First-principles data

Task: estimate the isotropic Eliashberg theory in PBEsol result for Ca2Pt in Fm-3m.
Answer: superconducting T_c within the isotropic approximation to Eliashberg theory 0.0 K

Task: estimate the r2SCAN meta-GGA result for zinc beryllium sulfide (ZnBe2S3) in Cc, #9.
Answer: net spin moment 0.0 μ_B/atom

Task: estimate the r²SCAN+rVV10, harmonic result for CsNaTe in P4/nmm (element: Na).
Answer: lowest optical phonon frequency ω_opt(Γ) in r2SCAN (< 0 if imaginary) 44 cm^-1, r2SCAN frequency of the highest-lying Γ phonon before the LO-TO correction 175 cm^-1, lowest phonon frequency at cell-doubling wave vectors from r2SCAN (negative values denote imaginary modes) 15 cm^-1, frequency of the leading phonon instability in r²SCAN (negative, 0 if no mode is unstable) 0 cm^-1, highest frequency in the r²SCAN phonon dispersion 188 cm^-1 and r²SCAN mean phonon frequency 92 cm^-1

Q: What does r²SCAN+rVV10 give for thallium telluride (TlTe2) in P-3m1, #164?
A: The calculated electronic band gap is 0.0 eV.

Task: estimate the r²SCAN+rVV10 result for lithium copper zirconium sulfide (LiCuZrS3) in Cmc2_1, #36.
Answer: formation energy from the elements -1.4 eV per atom

Q: What does r²SCAN, from the optical spectrum give for lutetium palladium silicide (LuPd2Si2) in I4/mmm, #139?
A: The plasma frequency of the Drude term is 5.62 eV.

Task: estimate the r2SCAN meta-GGA result for lithium platinum hydride (Li3Pt3H4) in Pmmm, #47.
Answer: ρ(300 K) 3 micro-ohm cm

Task: estimate the HSE06 hybrid DFT result for Na2GeAs2 in Ibam, #72.
Answer: calculated direct gap E_g^dir 1.32 eV

Q: What does r2SCAN meta-GGA give for ZrSi2 (zirconium disilicide) in Cmcm, #63?
A: The phonon-limited resistivity at 300 K along the most conductive direction (r2SCAN) is 12.49 micro-ohm cm, the r2SCAN electrical resistivity anisotropy ratio (max/min) is 2.79, the phonon-limited electrical resistivity at 77 K from the Ziman formula is 1.39 micro-ohm cm, the temperature coefficient of the phonon-limited resistivity at 300 K in r2SCAN is 0.411 % per K, the Drude mean free time of electrons at 300 K from the r2SCAN functional is 20.6 fs and the unscreened plasma frequency ω_p from the r²SCAN functional is 3.74 eV.

Task: estimate the r2SCAN meta-GGA result for lithium bismuth sulfide (LiBiS2) in I4_1/amd, #141 (gap: own, wavelength: 589, thickness: 500).
Answer: calculated absorption onset relative to the band gap 0.09 eV and calculated Kane energy E_P of the lowest direct interband transition 3.62 eV

Task: estimate the r2SCAN meta-GGA result for calcium iridium boride (CaIrB) in Cmce, #64.
Answer: color coordinate difference a* − b* -1

Q: What does HSE06 hybrid DFT give for BaTeO3 (barium tellurite) in R3m, #160?
A: The calculated electronic band gap is 2.9 eV.
Measurements on BaTeO3 (P21/m) find a band gap of 3.7 eV (powder, diffuse reflectance).

Q: What does HSE06 hybrid DFT give for vacancy-ordered double perovskite rubidium hexabromopalladate?
A: The calculated electronic band gap is 1.3 eV.

Q: What does r²SCAN+rVV10 give for Na2TeO3 (disodium tellurite) in P2_1/c, #14?
A: The effective mass of electrons is 0.77 m_0.

Task: estimate the r²SCAN+U+rVV10 result for indium chromium oxide (InCr3O6) in R3, #146.
Answer: net spin moment 0.3 μ_B/atom

Q: What does r²SCAN+rVV10 give for rock-salt TlBr in Fm-3m?
A: The effective mass of electrons is 0.33 m_0.
When TlBr (Pm-3m) is measured, the electron mass is 0.52 m_e (polaron mass, low temperature, cyclotron resonance).

Task: estimate the r2SCAN meta-GGA result for pyrite-type MgSe2.
Answer: optical dielectric constant 6.50

Q: What does HSE06 hybrid DFT give for AgC2N3 (silver dicyanamide) in Cmcm, #63?
A: The calculated electronic band gap is 3.8 eV.

Q: What does derived from a calculation of masses (PBEsol's bands fitted to HSE06's, with spin-orbit coupling) give for LiBeSb in R3m?
A: The HSE06 limited electron DOS mass is 2.20 m_0.

Task: estimate the HSE06+D3 result for trigonal potassium fluorogermanate.
Answer: formation energy from the elements -2.9 eV per atom
Experiment gives it a formation enthalpy of -2603 kJ/mol (at 298 K, by solution calorimetry).

Task: estimate the r²SCAN+rVV10 result for potassium rhodium phosphide (KRh2P2) in I4/mmm, #139.
Answer: formation energy from the elements -0.8 eV per atom

Task: estimate the r²SCAN+rVV10 result for silver zinc indium telluride (AgZn2InTe4) in Pmn2_1, #31.
Answer: DOS effective mass of electrons m_de 0.10 m_0, electron effective mass in the lightest direction 0.10 m_0, electron effective mass in the heaviest direction 0.12 m_0, splitting between the lowest and next conduction bands at the conduction band minimum 0.44 eV, hole DOS mass 0.84 m_0 and hole effective mass in the lightest direction 0.44 m_0

Q: What does HSE06 hybrid DFT give for HfS2 (hafnium disulphide) in R-3m, #166?
A: The calculated direct gap E_g^dir is 3.00 eV.

Q: What does r2SCAN meta-GGA give for TlTaBr5Cl3 in P1?
A: The calculated electronic band gap is 2.1 eV.

Task: estimate the HSE06 hybrid DFT result for Hg2Sb3I in C2/c, #15.
Answer: calculated electronic band gap 1.2 eV

Q: What does r²SCAN+rVV10 give for NaOH·2H2O in Cm, #8?
A: The wavenumber of the softest optical phonon is 88 cm^-1, the highest optical phonon frequency for q → 0 including the nonanalytic term is 3768 cm^-1 and the ν(Na) for oscillation in unison with its own images is 185 cm^-1.

Task: estimate the r²SCAN+rVV10 result for strontium lead arsenide (SrPb2As2) in P-3m1, #164.
Answer: formation energy from the elements -0.7 eV per atom

Q: What does r2SCAN meta-GGA give for K3BAs2 in C2/c, #15?
A: The formation energy from the elements is -0.5 eV per atom.

Q: What does r2SCAN meta-GGA give for intermetallic K2LiPb6 in P-3m1, #164?
A: The D_calc is 7.52 g/cm^3, the decomposition energy (negative if stable) is 21 meV per atom, the atomisation energy per atom is 2.49 eV per atom and the density of states at the Fermi energy is 0.20 per eV per atom.

Task: estimate the r²SCAN, of the electrons alone, at long wavelengths result for KTaF6 in P42/mcm.
Answer: optical index n 1.414 and birefringence Δn 0.006

Task: estimate the r2SCAN meta-GGA result for cesium rhodium bismuth arsenide (Cs3Rh6Bi2As4) in I4/mmm, #139.
Answer: volume 26 Å³ per atom

Q: What does r²SCAN+rVV10 give for Nb5As2I8 in C2/m, #12?
A: The calculated electronic band gap is 0.0 eV.